DFT results

MgScTe2I [I-4m2]
functional: r2SCANh
calculated band gap Eg: 1.78 eV

MgZn2O3 [Cmc21], ordered Cmc21 structure with 44% unlike-atom pairs
functional: MACE-MPA-0 (machine-learned potential)
cell volume per atom: 12.3 A^3/atom

HfZrCN [P21/m], +2.25% [100]/[010] shear strain
functional: MACE-MPA-0 (machine-learned potential)
strain energy Es: 3.426 meV per atom
tangential stress: 3.959 GPa

PbCdGeS4 [I-4], (001) biaxial strain, ε = +2.4%
functional: DFT-PBEsol
calculated lowest direct band-gap energy E_dir: 2.264 eV

SrPd2Ge2 [I4/mmm], constrained to the SrNi2Ge2 lattice
functional: DFT-PBEsol
calculated band gap Eg: 0.00 eV
expt.: unstrained SrPd2Ge2 (I4/mmm): band gap = 0 eV (a metal, no gap)

AgYSTe [R3m], on the lattice of AgInSTe
functional: DFT-PBEsol
nearest-neighbor distance averaged over all atoms: 2.746 Å
avg. NN distance at the Y site (6 neighbors): 2.850 Å

SbAlPAs [Pmm2]
functional: DFT-PBE
electronic DOS in a window of about ±0.4 eV centered on the Fermi energy: 0.266 states/eV per atom

In6Te7 [P21/m]
functional: DFT-PBEsol
cell volume per atom: 30.1 A^3/atom